First-principles data

Task: estimate the PBE+U result for tetragonal barium titanium oxide in P4mm, No. 99.
Answer: calculated bandgap 2.25 eV
Measurements on it find a band gap of 3.2 eV (tetragonal, approximate).

Task: estimate the SCAN result for intermetallic ZnIn in C2/m, No. 12.
Answer: calculated bandgap 0.00 eV

Q: What does SCAN give for GaAl$_{2}$AsSb$_{2}$ in Pm, No. 6 (+1.5% shear strain between [010] and [100])?
A: The calculated bandgap is 0.57 eV.

Q: What does rev-vdW-DF2 give for boron nitride (BN) in Fmm2, No. 42 (-1.2% biaxial strain in the (010) plane)?
A: The calculated bandgap is 3.42 eV.
As measured, unstrained BN (phase not stated) has a band gap of 5.9 eV (298 K).

Q: What does DFT-PBE give for GeSc2Se2Te2 in Pmm2 (+1.5% biaxial strain in the (010) plane, other dimensions held) (remark: doubtful: the gap is so narrow that the bands may be crossed or inverted)?
A: The calculated bandgap is 0.11 eV.

Task: estimate the PBE+D3(BJ) result for InGaPSb in R3m, No. 160 (+1.5% biaxial strain in the (0001) plane).
Answer: calculated bandgap 0.00 eV

Task: estimate the LDA (VWN) result for lanthanum scandium oxide (LaScO$_{3}$) in P3m1, No. 156.
Answer: calculated bandgap 3.47 eV
Measurements on LaScO3 (Pnma) find a band gap of 6.0 eV (onset of optical conductivity).

Q: What does GFN1-xTB (tight binding) give for Mo$_{4}$S$_{7}$Se in Cm, No. 8 (-1.6% biaxial strain in the (100) plane) (remark: doubtful: it relaxed to a cell whose proportions differ from the given one's by over 8%)?
A: The calculated bandgap is 1.14 eV.

Q: What does DFT-r2SCAN give for CdSnO2 in P21/m (on the lattice of PbSnO2)?
A: The calculated bandgap is 0.69 eV.

Task: estimate the DFT-PBEsol result for LaNi2BiSi in I4mm.
Answer: calculated bandgap 0.00 eV

Q: What does DFT-PBEsol give for NbV$_{3}$O$_{8}$ (niobium vanadium oxide) in P2/m, No. 10 (+2.4% shear strain between [100] and [010])?
A: The calculated bandgap is 0.00 eV.

Task: estimate the SCAN result for W2Mo in P-3m1 (+3% biaxial strain in the (0001) plane).
Answer: calculated bandgap 0.00 eV

Task: estimate the DFT-PBE result for La$_{2}$ZrN$_{2}$S$_{2}$ in P-6m2, No. 187.
Answer: calculated bandgap 0.39 eV

Q: What does GLLB-SC give for CdZnS$_{2}$ (cadmium zinc sulfide) in P6$_{3}$mc, No. 186 (+2% biaxial strain in the (10-10) plane, other dimensions held)?
A: The calculated bandgap is 2.47 eV.

Task: estimate the HSE06@PBE result for Ca$_{2}$F$_{3}$Cl in R3m, No. 160.
Answer: calculated bandgap 7.29 eV

Task: estimate the SCAN result for HfSnSe$_{4}$ (hafnium tin selenide) in Imma, No. 74.
Answer: calculated bandgap 0.00 eV

Q: What does DFT-PBEsol give for ZrTi$_{4}$N$_{5}$ (zirconium titanium nitride) in C2/m, No. 12 (-3% uniaxial strain along [010])?
A: The calculated bandgap is 0.00 eV.

Q: What does RPBE give for Al$_{5}$PAs$_{4}$ in R3m, No. 160 (+1% biaxial strain in the (0001) plane)?
A: The calculated bandgap is 1.49 eV.

Task: estimate the rSCAN result for B2 CdY.
Answer: calculated bandgap 0.00 eV

Task: estimate the DFT-PBE result for TaNbO$_{5}$ (tantalum niobium oxide) in Pm, No. 6 (+0.75% uniaxial strain along [001]) (remark: doubtful: the cell's symmetry or starting geometry may have kept it from a lower structure).
Answer: calculated bandgap 1.65 eV

Q: What does DFT-PBE give for CsGaOSe in Pmm2, No. 25 (at 1 GPa)?
A: The calculated bandgap is 0.00 eV.

Q: What does GW (G₀W₀@PBE) give for MoSeTe in R3m, No. 160 (+2.25% shear strain between [1-100] and [11-20])?
A: The calculated bandgap is 0.83 eV.

Task: estimate the DFT-PBE result for IrNi3Ge2Si2 in Pm (+4.5% biaxial strain in the (100) plane, other dimensions held).
Answer: calculated bandgap 0.00 eV

Task: estimate the DFT (LDA) result for BaMgTe2O7 in Ama2 (-1.5% uniaxial strain along [100]).
Answer: calculated bandgap 2.11 eV

Task: estimate the DFT-r2SCAN result for CsCl-type tin antimonide.
Answer: calculated bandgap 0.00 eV
Experimentally, SnSb (alloy, R-3m) has a band gap of 0 eV (metallic, no gap).

Task: estimate the DFT-r2SCAN result for LiTaO3 in Cmcm.
Answer: calculated bandgap 4.22 eV
As measured, LiTaO3 (R3c) has a band gap of 4.7 eV.

Q: What does DFT-PBE give for AsN<sub>4</sub>Sc<sub>2</sub>Ta in #187 (cell parameters taken from Sc<sub>2</sub>TaSbN<sub>4</sub>)?
A: The calculated bandgap is 0.00 eV.

Q: What does DFT (LDA) give for Pt$_{5}$InAs (platinum indium arsenide) in P4/mmm, No. 123?
A: The calculated bandgap is 0.00 eV.

Q: What does LDA (VWN) give for tungsten mononitride (WN) in I4/mmm, No. 139?
A: The calculated bandgap is 0.00 eV.

Q: What does GW (G₀W₀@PBE) give for MgZnO2 in R-3m (-2% uniaxial strain along [0001])?
A: The calculated bandgap is 4.66 eV.
In experiments on Mg0.5Zn0.5O (alloy), the band gap is 4.5 eV (film, metastable solid solution).

Task: estimate the revTPSS result for InNaO (indium sodium oxide) in P4/mmm, No. 123 (+1.5% biaxial strain in the (001) plane).
Answer: calculated bandgap 0.00 eV

Task: estimate the DFT (LDA) result for SiCO4 in Cmmm (at 20 GPa) (remark: doubtful).
Answer: calculated bandgap 2.14 eV